Simulation summary

We ran DFT-LDA on a nanosheet of trigonal BiTeI (space group P3m1, trigonal) (1L) (remark: doubtful) and found that its VBM depth below vacuum is 6.00 eV.
We ran LAK on a sheet of WMoO6 (space group Amm2) (1 layer) (remark: doubtful) and found that its electron affinity (EA) is 7.87 eV.
When a sheet of 3R-MoSSe (space group R3m) (2 layers) is calculated with r²SCAN+rVV10 (remark: doubtful), the VBM depth below vacuum is 6.04 eV.
We ran PBE+D3(BJ) on a bismuth-on-selenium substitution (BiSe) (site 1 of 7) in trigonal WMo3SSe7 (space group P3m1, trigonal) (site fraction 1/21) and found that its lattice parameter a is 3.259 Å, its cell parameter along the c axis is 25.68 Å, its mean distance between the dopant and its 3 nearest neighbours is 2.882 Å and its change in average atomic volume is 1.241 %.
We ran GGA-PBE on rhombohedral Y3Sc4N7 (space group R3m, rhombohedral) and found that its ΔE_f is -1.79 eV/atom.
When orthorhombic WSiGe (space group Pmmn, orthorhombic) is calculated with GGA-PBEsol, the density of electronic states g(E) within roughly 0.4 eV on either side of the Fermi level is 0.204 states/eV per atom.
When Cd2Zn2S3Se (space group Pm) is calculated with PET-OMat-S (machine-learned potential), the ΔE_f is -0.69 eV/atom.
We ran GGA-PBE on orthorhombic HfSi2 (100) (space group Fddd, orthorhombic) (3.8 Å thick layer) (remark: doubtful: it includes the strain energy of another functional's geometry) and found that its surface formation energy is 1.81 J/m2.
When orthorhombic Ge2N2O (010) (space group Cmc2_1, orthorhombic) (5.8 Å thick layer) is calculated with PBE+D3, the VBM depth below vacuum is 6.26 eV.
When monoclinic Ga3AlSb2As2 (space group Pm, monoclinic) is calculated with GGA-PBEsol, the cell volume per atom is 25.6 Å^3/atom.
When the (001) surface of Ag (space group Fm-3m) (8.2 Å film) is calculated with revPBE, the workfunction is 3.95 eV. As measured, it has a work function of 4.64 eV (fcc, single crystal, (001) face).
When rhombohedral NaAgClBr (11-20) (space group R3m, rhombohedral) (4.1 Å thick layer) is calculated with GGA-PBEsol, the VBM depth below vacuum is 5.83 eV.
We ran r2SCAN meta-GGA on a sulfur-on-nitrogen substitution (SN) (site 4 of 4) in alpha-Si3N4 (site fraction 1/16) (remark: doubtful: the moment doesn't fit the electron count, so bands are partly filled on this k-mesh) and found that its net magnetic moment of the simulation cell (spin only) is 0.894 Bohr magnetons and its largest local spin magnetic moment μ_spin is 0.070 Bohr magnetons.
When the (11-20) surface of theta-TaN (space group P-6m2) (4.4 Å film) is calculated with r2SCAN meta-GGA, the density of electronic states g(E) within roughly 0.2 eV on either side of the Fermi level is 0.933 states/eV per atom.
We ran GGA-PBEsol on ScGa3O6 (space group R3) (remark: doubtful) and found that its directionally averaged hole effective mass (harmonic mean) is 2.124 m_e.
When tetragonal Au (001) (space group I4/mmm, tetragonal) (10.1 Å thick layer) is calculated with EAM (force field), the surface formation energy is 1.62 J/m2. As measured, Au (Fm-3m) has a mean surface energy of 1.39 J/m² (at the melting point).
We ran optB88-vdW on a neutral strontium vacancy (VSr) (next to 3 Ba and 9 Sr) in rhombohedral ordered Ba0.2Sr0.8 (space group R-3m, rhombohedral) (35-site supercell, μ_Sr at the Sr-rich limit) (remark: doubtful: it includes the strain energy of another functional's geometry) and found that its E_form is 1.72 eV.
When a neutral lead-on-strontium antisite (PbSr) in orthorhombic Sr2PbO4 (space group Pbam, orthorhombic) (28-atom supercell) is calculated with r²SCAN0, the theoretical width of the largest electronic gap close to E_F is 2.945 eV and the theoretical HOMO-LUMO energy gap ΔE_HL is 2.945 eV. Experiment gives Sr2PbO4 (Pbam) an optical gap of 1.75 eV (roughly, at room temperature, by diffuse reflectance, on a powder).
We ran GGA-PBEsol on rhombohedral ordered AlP0.75As0.25 (11-20) (space group R3m, rhombohedral) (3.9 Å thick layer) and found that its mean nearest-neighbor separation is 2.311 Å, its separation of the film's two opposite outermost atomic planes is 2.609 Å and its closest atom–atom distance is 2.293 Å.
When monoclinic Sc2AlGaO6 (space group Cm, monoclinic) is calculated with GGA-PBEsol, the average distance from Sc to its 6 nearest neighbors is 2.113 Å.
We ran GGA-PBEsol on monoclinic In2Te2S (space group Cm, monoclinic) and found that its density of electronic states g(E) within roughly 0.2 eV on either side of the Fermi level is 0.093 states/eV per atom.
We ran r2SCAN meta-GGA on tetragonal ordered CdSe0.5Te0.5 (100) (space group P4/nmm, tetragonal) (8.3 Å thick layer) and found that its surface formation energy is 0.12 J/m2.
When TiVMnFe (space group P4mm) is calculated with GGA-PBE (remark: doubtful), the density of electronic states g(E) within roughly 0.2 eV on either side of the Fermi level is 0.286 states/eV per atom.
We ran PET-OMat-S (machine-learned potential) on monoclinic Be2Zn4Te3Se3 (space group Cm, monoclinic) and found that its cell volume per atom is 24.3 Å^3/atom.